formula; space group; lab value; functional; cell volume per atom [Å³/atom]
CsTaAs2; #122; -; r²SCAN; 38
Pt2ZnAlGeSi; Pnma; -; r²SCAN; 17
TlCuO; #119; -; r2SCAN+U; 19
HgW6O18; #168; -; HSE06; 14
Mn4N3; I4/mmm; -; r²SCAN; 10
Sc2AlSi2; #71; -; r²SCAN; 17
MgAl2Zr7N11; Cm; -; r²SCAN; 12
Ca3N; #164; -; PBEsol; 27
CsPrCdS3; #63; -; r²SCAN; 31
Na3Cu3SeS2; #63; -; r2SCAN+rVV10; 18
LiGaGe2Si5As2; P3m1; -; r2SCAN+rVV10; 21
Cr2O3; Immm; Cr2O3 (R-3c): volume 9.64 Å³/atom (diffraction); r2SCAN+U; 10